Computed values

Calculations on ScYAs (space group P4/nmm, tetragonal) with PBEsol yield an average DOS within approximately ±0.2 eV of the Fermi level of 0.768 states/eV per atom, a GH of 59.15 GPa, a VRH Young's modulus of 144.4 GPa, a C11 of 148.4 GPa, a C12 of 61.93 GPa and a C13 of 42.78 GPa.
Experimentally, unstrained AlLaO3 (perovskite, R-3c) has a static permittivity of 26.4 (single crystal, capacitance). Calculations on AlLaO3 (space group Imma, orthorhombic) (cell parameters taken from YAlO3) with r²SCAN+D3(BJ)-ATM yield a static εr of 20.6.
Calculations on Zn2Hg4S3Se3 (space group P3m1, trigonal) ((0001) biaxial strain, ε∥ = -2.25%, ε⊥ = 0) with PET-OMAD-S (machine-learned potential) (remark: without LO-TO splitting) yield a highest-frequency Γ mode without LO–TO splitting of 333 cm-1.
Calculations on AgInC4N4 (space group P-43m) with r²SCAN+D3(BJ)-ATM yield an atomic volume of 26.0 Å3/atom.
Calculations on ordered Ga0.5Al0.5As (space group Pmm2, orthorhombic) with r²SCAN yield an atomic volume of 22.8 Å3/atom.
With PET-OMat-S (machine-learned potential), we obtain for GaRuMg (space group Pmmm, orthorhombic) an atomic volume of 18.6 Å3/atom.
With r²SCAN, we obtain for ZnYSr (space group P4/nmm, tetragonal) an atomic volume of 32.4 Å3/atom.
Calculations on CdMnSe2 (space group R-3m, rhombohedral) with MACE-MPA-0 (machine-learned potential) (remark: doubtful: it relaxed to a cell whose proportions differ from the given one's by over 8%) yield an atomic volume of 24.4 Å3/atom.